DFT results

Crystal & Symmetry & Functional & Volume [Å³ per atom] & expt. \\
\hline
ScVO4 & P21/c & r²SCAN & 10.8 & ScVO4 (I41/amd): volume 11.72 Å³/atom (diffraction) \\
Pr2NpO6 & Pnnm & r²SCAN & 18.2 & - \\
Sr2Ir4SnSb3 & P-4m2 & r²SCAN & 21.9 & - \\
LiSnI3 & Cmc21 & r2SCAN+rVV10 & 38.5 & - \\
RbHgSiTe3 & C2/m & r2SCAN+rVV10 & 35.1 & - \\
HgGa2SeS3 & P1 & r²SCAN & 23.7 & - \\
Sr3LaCo2Ta2O12 & P1 & r2SCAN+U & 12.7 & - \\
Na6SnI8 & Fm-3m & r2SCAN+rVV10 & 34.7 & - \\
Ba3Pd7B2 & R-3m & r²SCAN & 18.7 & - \\
LiBH4 phase III & - & r²SCAN & 8.3 & - \\
K3Li2ZnF8 & C2/m & r²SCAN & 14.3 & - \\
Na4MgF6 & R-3c & r²SCAN & 12.1 & - \\